Computed values

## Mg2O (P-3m1)
r²SCAN results
average volume per atom: 13.3 A^3/atom

## Zr2VAl3 (P63/mmc)
GGA-PBEsol results
average volume per atom: 17.4 A^3/atom

## BiRuF₇ (P1, triclinic)
r2SCAN+rVV10 results
average volume per atom: 13.2 A^3/atom

## ZnGaN₂ (Pna2₁, orthorhombic)
r²SCAN results
average volume per atom: 11.6 A^3/atom

## NbMn₄Al₈ (I4/mmm, tetragonal)
r²SCAN results
average volume per atom: 14.6 A^3/atom

## CoSi (P21/c)
r²SCAN results
average volume per atom: 10.5 A^3/atom

## InVO₄-V
GGA-PBEsol results
average volume per atom: 10.9 A^3/atom
measured: InVO4 (Cmcm): volume = 13.53 Å³/atom (diffraction)

## CaAgSe₂ (R-3m, rhombohedral)
r²SCAN results
average volume per atom: 25.8 A^3/atom

## AuInMoS₄ (P2, monoclinic)
r2SCAN+rVV10 results
average volume per atom: 23.6 A^3/atom

## HfFeP (Pnma), no spin
r²SCAN results
average volume per atom: 13.4 A^3/atom

## PtAu2O5 (P21/m)
r²SCAN results
average volume per atom: 14.4 A^3/atom

## SrNiHf₂O₆ (I4/mmm, tetragonal)
r2SCAN+U results
average volume per atom: 13.8 A^3/atom